At the PBEsol+D3(BJ) level, C14N2H6TeSe in P1 shows a theoretical electronic band gap of 1.61 eV. At the PET-OMat-S (machine-learned potential) level, Au8Ag in No. 139 (-0.5% uniaxial strain along [110]) (remark: doubtful: it relaxed to a cell whose proportions differ from the given one's by over 8%) shows a mean atomic volume of 18.0 Å³ per atom. According to DFT-r2SCAN, YAsTe in Pnma (+4.5% shear strain between [001] and [100]) (remark: doubtful: the cells may differ in a second way, such as a distortion that only some of them made, so their differences needn't come from the stated change) has a ⟨d_NN⟩ of 2.909 Å, a shortest Y–neighbor distance in the first coordination shell of 3.054 Å and a longest Y bond length in the first coordination shell of 3.373 Å. According to HSEsol, ZnNi3S4 in No. 215 has a theoretical electronic band gap of 0.00 eV. According to HSE06+D3, krypton in No. 225 (at 8 GPa) has a theoretical electronic band gap of 9.31 eV. Measurements on Kr (solid, Fm-3m) at ambient pressure find a band gap of 11.7 eV (20 K, optical absorption). At the OFR2 level, Ti2ZrC in No. 194 (on the lattice of Ti2AlC) shows a theoretical electronic band gap of 0.00 eV. According to Hartree-Fock, β-moly disilicide has a strong-absorption onset (α = 10 μm⁻¹) of 6.419 eV, a R at 589 nm of 28.90 %, a refractive index at a wavelength of 589 nm of 3.325, an optical constant k at λ = 589 nm of 0.000, a refractive index at a wavelength of 193 nm of 4.883 and an optical constant k at λ = 193 nm of 0.150. Experiment gives MoSi2 (I4/mmm) a refractive index of 4.752 (in the basal plane). According to LDA+SOC, tantalum disulphide in No. 42 (started as Fmm2) has a ΔE_f of -1.23 eV per atom. As measured, TaS2 (phase not stated) has a formation enthalpy of -354 kJ/mol (298.15 K). At the MACE-MPA-0+D3(BJ) (machine-learned potential) level, SrIn2O4 in I4/mmm shows a ΔE_f of -2.02 eV per atom. According to DFT-PBEsol, BaNiSi in P213 has a DOS near E_F (about ±0.4 eV) of 0.392 states/eV per atom. According to DFT (LDA), SrMnIn3 in No. 221 (remark: doubtful: it includes the strain energy of another functional's geometry) has a ΔE_f of -0.11 eV per atom. At the BLYP level, FeCoPt5 in No. 160 (+1.5% uniaxial strain along [0001]) shows a magnetic moment per atom of 0.88 μB/atom. At the DFT-r2SCAN level, NaBi2NbSe6 in No. 12 (remark: doubtful: it includes the strain energy of another functional's geometry) shows a ΔE_f of -0.58 eV per atom. At the TM level, SrPt3B in P4mm shows a mean atomic volume of 16.2 Å³ per atom. At the DFT-PBEsol level, RuSb4 in No. 20 shows a G_Hill of 49.84 GPa, a VRH-averaged elastic modulus E of 126.4 GPa, a ν (Hill average) of 0.268, a longitudinal wave velocity of the polycrystalline aggregate of 4.484 km s⁻¹ and a polycrystalline transverse sound velocity of 2.524 km s⁻¹. At the mBEEF level, carbon dioxide in No. 136 (remark: doubtful: it includes the strain energy of another functional's geometry) shows an energy difference ΔE with respect to the Pa-3 phase of 7.68 meV per atom. At the TPSS level, SnHfReS6 in No. 156 (remark: doubtful: it includes the strain energy of another functional's geometry) shows a ΔE_f of -0.67 eV per atom. At the DFT-PBEsol level, Ga5Al3AsSb7 in Pmm2 shows a theoretical electronic band gap of 0.27 eV. At the MACE-MPA-0+D3(BJ) (machine-learned potential) level, Hf4ZrTiS2Se10 in No. 1 shows a mean atomic volume of 23.0 Å³ per atom. According to DFT-PBEsol, La3Ru2Ge3 in No. 12 (-2% biaxial strain in the (010) plane) has a DOS near E_F (about ±0.2 eV) of 0.520 states/eV per atom, a strain energy of 8.354 meV per atom and a half-trace of the in-plane stress tensor (compression negative) of -3.051 GPa. At the DFT-r2SCAN level, Mg4Rh2PtAu in No. 166 (+1% biaxial strain in the (0001) plane, other dimensions held) shows a ⟨d_NN⟩ of 2.683 Å, a shortest Rh–neighbor distance in the first coordination shell of 2.682 Å and a longest Rh bond length in the first coordination shell of 2.754 Å. At the GAM level, GaFe in No. 221 (remark: doubtful: it relaxed to a cell whose proportions differ from the given one's by over 8%) shows a DOS near E_F (about ±0.4 eV) of 1.051 states/eV per atom, a degree of spin polarisation around E_F of -74.12 %, a maximum atom-resolved spin moment of 2.439 μB, an E_MCA (positive: easy axis, negative: easy plane) of -0.123 meV per atom, a K_MCA (> 0 for an easy axis) of -1.504 MJ/m³ and a m_L (most magnetic element) of 0.078 μB. According to PET-OMat-S (machine-learned potential), Zr2AuAl3 in R-3m has a G_Hill of 80.44 GPa, a VRH-averaged elastic modulus E of 197.0 GPa, a single-crystal elastic constant C11 of 223.6 GPa, a single-crystal elastic constant C12 of 52.24 GPa, a single-crystal elastic constant C13 of 72.50 GPa and a single-crystal elastic constant C33 of 233.5 GPa. At the DFT-PBEsol level, La4Y3AlO12 in P-1 (+1.2% biaxial strain in the (100) plane) shows a strain energy of 2.603 meV per atom and a half-trace of the in-plane stress tensor (compression negative) of 2.585 GPa. According to DFT-r2SCAN, UHg2 in P6/mmm has a DOS near E_F (about ±0.2 eV) of 0.646 states/eV per atom, an avg. Fermi velocity v_F of 3.480 10⁵ m/s, a degree of spin polarisation around E_F of 45.73 % and a maximum atom-resolved spin moment of 3.046 μB. According to HSE06+D3(BJ), Pt3TeS3Se2 in No. 156 (-3% biaxial strain in the (0001) plane, other dimensions held) has a DOS near E_F (about ±0.2 eV) of 0.067 states/eV per atom. At the DFT-HSE06 level, Ag2InSbSe4 in No. 39 shows a mass density of 5.524 g/cc, a ⟨d_NN⟩ of 2.605 Å, an a of 8.286 Å, a lattice parameter b of 8.348 Å and a lattice constant c of 13.35 Å. At the r2SCAN+D3(BJ) level, C20H10N2 in No. 2 (at 4.5 GPa) shows a mean atomic volume of 8.3 Å³ per atom. Experimentally, C20H10N2 (P-1) at ambient pressure has a volume of 10.24 Å³/atom (100 K, diffraction). At the DFT-PBEsol level, lanthanum orthochromite in No. 167 (-1.5% biaxial strain in the (10-10) plane) shows a lattice constant c of 12.92 Å, a mass density of 7.099 g/cc, a ⟨d_NN⟩ of 2.032 Å, a shortest La–neighbor distance in the first coordination shell of 2.415 Å, a longest La bond length in the first coordination shell of 2.739 Å and a perpendicular strain ε_⊥ along the (10-10) normal of 1.345 %. Experimentally, unstrained LaCrO3 (R-3c) has a = 5.53, c = 13.354 Å (diffraction). Experimentally, unstrained LaCrO3 (perovskite, Pnma) has a density of 6.74 g/cm³. At the TM level, FeCo4Ga in C2/m shows a DOS near E_F (about ±0.2 eV) of 0.820 states/eV per atom, a degree of spin polarisation around E_F of -55.28 % and a maximum atom-resolved spin moment of 2.686 μB. According to optB88-vdW, HfTiSiGe in No. 11 has a ΔE_f of -0.63 eV per atom. At the HSE06+BSE level, CaBi2TiO6 in No. 146 (at 4 GPa) shows a binding energy of the first direct exciton of 0.476 eV, an energy of the first bright exciton of 3.772 eV and a n_BSE(589 nm) of 2.642.